First-principles data

TaWNb2C4 [P3m1] by r2SCAN -> DOS within ~0.2 eV of EF 0.626 states/eV per atom
Mg2Cd2STe3 [Cm, monoclinic], -3.6% biaxial strain in the (001) plane by r²SCAN+D3(BJ) -> orientationally averaged electronic relative permittivity εr,∞ 5.819, long-wavelength index of refraction (isotropic average) 2.412
SrO2 [Cmcm], -3% uniaxial strain along [100], other dimensions held by WC -> computed minimum direct band gap 3.052 eV
Sc3MoRu4 [P4/mmm, tetragonal] by r2SCAN -> DOS within ~0.2 eV of EF 0.465 states/eV per atom
dititanium nitride [Pnnm, orthorhombic], on the lattice of Hf2N by PBEsol -> lowest zone-center optical phonon frequency (negative if imaginary) 96.63 1/cm
Mg2ScAu [P4mm] by PET-OMat-S (machine-learned potential) (remark: without LO-TO splitting) -> highest Γ-point phonon frequency 241 1/cm
Ta4WMoAg2 [Amm2, orthorhombic] by PBEsol -> volume 17 Å³ per atom
Mg2CdZnSe4 [Amm2, orthorhombic] by HSE06 -> computed band gap 2.6 eV
Y2Br4ICl [Cm, monoclinic] by MACE-MPA-0+D3(BJ) (machine-learned potential) -> polycrystalline shear modulus in the Voigt-Reuss-Hill approximation 5.45 GPa, VRH Young's modulus 13.46 GPa, isotropic Poisson ratio (VRH) 0.236
cubic gallium arsenide, +4.5% shear strain between [001] and [110] by bond-order (force field) (remark: without LO-TO splitting) -> highest Γ-point phonon frequency 306 1/cm; vs measured: unstrained GaAs (F-43m): highest zone-centre phonon 269.1 cm⁻¹ (polycrystal, 295 K, micro-Raman)
MgCu2WO6 [R3, rhombohedral] by PBEsol -> elastic stiffness coefficient c44 50.66 GPa, highest spin moment of any atom 0.658 μB, isotropic Poisson ratio (VRH) 0.341, polycrystalline longitudinal sound velocity 5.662 km/s, polycrystalline transverse sound velocity 2.778 km/s, Debye temperature from elastic wave velocities 423.6 K
Ga2AlP2As [I-4m2, tetragonal], at 3 GPa by PET-OMat-S (machine-learned potential) -> κl,avg (300 K) 27.75 W/(m·K), in-plane (⊥ c) lattice thermal conductivity at 300 K 30.63 W/(m·K), direction-averaged lattice contribution to the thermal conductivity at 300 K with every element isotopically pure 28.18 W/(m·K)
In2GeTe [I-42d, tetragonal], +1.6% biaxial strain in the (001) plane, other dimensions held by PET-MAD-S 1.6 (machine-learned potential) (remark: without LO-TO splitting) -> highest Γ-point phonon frequency 232 1/cm
CuSc2O [R3m, rhombohedral], +1.5% biaxial strain in the (0001) plane by WC -> DOS within ~0.2 eV of EF 0.742 states/eV per atom, average Fermi velocity 2.309 10⁵ m/s
LaPdSn [P-62m, hexagonal], +3% uniaxial strain along [11-20] by PBEsol+DMFT -> largest lasting magnetic moment of any d shell in the paramagnetic regime 0.000 μB, largest instantaneous d-shell moment m_inst 0.739 μB, quasiparticle mass enhancement factor m*/mb 1.006
Sn2PtS3Se3 [Cm], +1% biaxial strain in the (001) plane by HSE06 -> computed minimum direct band gap 1.837 eV
Ta3W2Mo [Cmm2, orthorhombic] by optB88-vdW -> volume 17 Å³ per atom
MnAlF5 [Immm] by PBEsol+U+SOC -> highest spin moment of any atom 4.686 μB, maximum on-site orbital magnetic moment (absolute value) 0.000 μB; vs measured: MnAlF5 (phase not stated): ordered moment 4.05 μB (for Mn, 1.2 K)
Mg2ZnO3 [C2/c, monoclinic] by PBEsol (remark: without LO-TO splitting) -> highest Γ-point phonon frequency 542 1/cm
InSb3Se3Te3 [Pm, monoclinic] by rVV10 -> E_form -0.2 eV atom⁻¹
BaHfS3 [R-3c] by PBEsol (remark: without LO-TO splitting) -> highest Γ-point phonon frequency 443 1/cm
LiCdP [P63mc] by B3LYP -> computed band gap 1.5 eV; vs measured: LiCdP (half-Heusler, F-43m): band gap 1.3 eV
CdZn4Se4Te [Cm, monoclinic], on the lattice of MgZn4Se4Te by PBEsol (remark: without LO-TO splitting) -> highest Γ-point phonon frequency 225 1/cm
Cd2HgBe2S5 [R3m, rhombohedral] by HSE06 -> lowest zone-center optical phonon frequency (negative if imaginary) 27.48 1/cm
GePb2SiC3Sn [P1] by r2SCAN -> average distance from Pb to its 3 nearest neighbors 2.379 Å
NbAsS [Immm] by rev-vdW-DF2 -> DOS within ~0.2 eV of EF 0.766 states/eV per atom
HfTaSi2 [P4/mmm, tetragonal], on the lattice of HfTaAl2 by PBEsol -> DOS within ~0.2 eV of EF 0.625 states/eV per atom, ħω_p (directional average) 6.534 eV, intraband plasma energy for polarisation parallel to the basal plane 6.349 eV, intraband plasma energy for polarisation parallel to the c axis 6.888 eV, (ρλ)_avg over directions 8.623 10⁻¹⁶ Ω m², resistivity–mean free path product in the basal plane 9.213 10⁻¹⁶ Ω m²
MgIn3 [Fmmm, orthorhombic] by r2SCAN -> unit cell dimension a 6.486 Å, lattice parameter b 6.379 Å, unit-cell parameter c 9.407 Å, D_calc 6.293 g/cm³, mean distance to the closest neighbouring atom 3.189 Å, average distance from In to its 12 nearest neighbors 3.253 Å
CdPt2In [Pmm2, orthorhombic] by SCAN (remark: doubtful: it includes the strain energy of another functional's geometry) -> E_form -0.4 eV atom⁻¹
Rb2K3NaO2Te [Pmm2, orthorhombic] by LDA (remark: doubtful) -> orientationally averaged effective hole mass (harmonic average) 1.998 m_0
CsKBrI [R3m, rhombohedral] by HSE06 -> computed band gap 4.8 eV
Mg4CdTe5 [R3m, rhombohedral] by r2SCAN -> lowest zone-center optical phonon frequency (negative if imaginary) 24.18 1/cm, κl,avg (300 K) 7.565 W/(m·K), in-plane (⊥ c) lattice thermal conductivity at 300 K 8.842 W/(m·K), direction-averaged lattice contribution to the thermal conductivity at 300 K with every element isotopically pure 7.850 W/(m·K)